Calculated properties

SnSe (Cmcm) (-1.5% uniaxial strain along [100]) was studied in rVV10, where its lattice constant a equals 4.259 Å, its lattice constant b equals 12.01 Å, its lattice constant c equals 4.386 Å, its density equals 5.854 g/cm³, its mean distance to the nearest neighbour equals 2.771 Å and its shortest distance from Se to its first shell of neighbours equals 2.771 Å. Experiment gives unstrained SnSe (orthorhombic distorted rock salt, Pnma) a density of 6.18 g/cm³ (300 K). Within DFT (PBE), Cd2CrO4 (I4/mmm, No. 139) (at p = 10 GPa) is found to have a lattice constant a of 3.619 Å, a lattice constant c of 12.04 Å, a density of 7.176 g/cm³, a mean distance to the nearest neighbour of 1.967 Å, a shortest distance from Cr to its first shell of neighbours of 1.810 Å and a longest distance from Cr to its first shell of neighbours of 1.981 Å. Cl2CsI (R-3m, No. 166) was studied in DFT (LDA), where its lattice constant a equals 6.017 Å, its lattice constant c equals 12.03 Å, its density equals 4.370 g/cm³ and its mean distance to the nearest neighbour equals 2.766 Å. Measurements on it find a = 6.326, c = 12.212 Å (diffraction) and a density of 3.86 g/cm³. IrNi3Ge2Si2 (Pm) was studied in DFT (PBEsol), where its lattice constant a equals 5.267 Å, its lattice constant b equals 3.412 Å, its lattice constant c equals 5.845 Å, its density equals 9.008 g/cm³, its mean distance to the nearest neighbour equals 2.330 Å and its β of the conventional cell equals 90.37 °. Within DFT (PBEsol), BiNbO6Sr2 (P4/mmm, No. 123) is found to have a lattice constant a of 4.225 Å, a lattice constant c of 8.406 Å, a density of 6.342 g/cm³ and a mean distance to the nearest neighbour of 2.218 Å. Within DFT (r2SCAN), CuAl2-type NiZr2 is found to have a lattice constant a of 6.471 Å, a lattice constant c of 5.240 Å, a density of 7.301 g/cm³ and a mean distance to the nearest neighbour of 2.707 Å. Experimentally, it has a = 6.49, c = 5.27 Å (CuAl2 type) and a density of 7.234 g/cm³ (single crystal, 293 K). CoBr2 (P-3m1) was studied in rev-vdW-DF2, where its lattice constant a equals 3.681 Å, its lattice constant c equals 6.063 Å, its density equals 5.106 g/cm³ and its mean distance to the nearest neighbour equals 2.565 Å. In experiments on it, a = 3.728 Å (CdI2 type) and the density is 4.91 g/cm³ (hexagonal, 298 K). Ba2O6ScTa (Pmm2, No. 25) was studied in DFT (r2SCAN), where its lattice constant a equals 4.105 Å, its lattice constant b equals 8.322 Å, its lattice constant c equals 4.130 Å, its density equals 7.022 g/cm³ and its mean distance to the nearest neighbour equals 2.160 Å. Within DFT (PBE), FePtPd3Ni3 (P-4m2) is found to have a lattice constant a of 3.751 Å, a lattice constant c of 7.652 Å, a density of 11.51 g/cm³, a mean distance to the nearest neighbour of 2.652 Å, a shortest distance from Pd to its first shell of neighbours of 2.652 Å and a longest distance from Pd to its first shell of neighbours of 2.687 Å. Within DFT (PBEsol), chalcopyrite CuInSe2 (biaxial ε∥ = +0.75%, (001) plane) is found to have a lattice constant a of 5.810 Å, a lattice constant c of 11.49 Å, a density of 5.758 g/cm³, a mean distance to the nearest neighbour of 2.456 Å, a shortest distance from Se to its first shell of neighbours of 2.400 Å and a longest distance from Se to its first shell of neighbours of 2.623 Å. Experimentally, unstrained CuInSe2 (chalcopyrite, I-42d) has a = 5.789, c = 11.612 Å (298 K) and a density of 5.77 g/cm³. Within DFT (r2SCAN), Be2ZnF6 (C222) (+1.6% biaxial strain in the (001) plane) is found to have a lattice constant a of 5.080 Å, a lattice constant b of 9.510 Å, a lattice constant c of 5.575 Å, a density of 2.434 g/cm³, a mean distance to the nearest neighbour of 1.586 Å and a shortest distance from Be to its first shell of neighbours of 1.544 Å. Within r2SCAN+D3(BJ), BiBr3 (P6322) is found to have a lattice constant a of 6.929 Å, a lattice constant c of 6.455 Å, a density of 5.551 g/cm³, a mean distance to the nearest neighbour of 2.870 Å, a shortest distance from Bi to its first shell of neighbours of 2.870 Å and a longest distance from Bi to its first shell of neighbours of 2.870 Å. In experiments on BiBr3 (P21/c), the density is 5720 kg/m³ (298 K). Ta2VNbO10 (Amm2) (at 5 GPa) was studied in DFT (PBE), where its lattice constant a equals 6.940 Å, its lattice constant b equals 6.975 Å, its lattice constant c equals 9.116 Å, its density equals 5.011 g/cm³, its mean distance to the nearest neighbour equals 1.815 Å and its shortest distance from Ta to its first shell of neighbours equals 1.851 Å. Within PBE+D3(BJ), ordered In0.75Ga0.25Se0.625S0.375 (Pm, No. 6) (biaxial ε∥ = -2.4%, (001) plane) is found to have a lattice constant a of 6.604 Å, a lattice constant b of 3.802 Å, a lattice constant c of 16.68 Å, a density of 5.231 g/cm³, a mean distance to the nearest neighbour of 2.499 Å and a shortest distance from In to its first shell of neighbours of 2.497 Å. Within rev-vdW-DF2, MoSe8TaTi2 (Pmm2, No. 25) (biaxial ε∥ = +1.2%, (010) plane) is found to have a lattice constant a of 3.467 Å, a lattice constant b of 12.63 Å, a lattice constant c of 6.014 Å, a density of 6.333 g/cm³, a mean distance to the nearest neighbour of 2.576 Å and a shortest distance from Se to its first shell of neighbours of 2.573 Å. CsF9Mn3Rb2 (P63/mmc, No. 194) was studied in PBE+U, where its lattice constant a equals 6.225 Å and its lattice constant c equals 15.24 Å.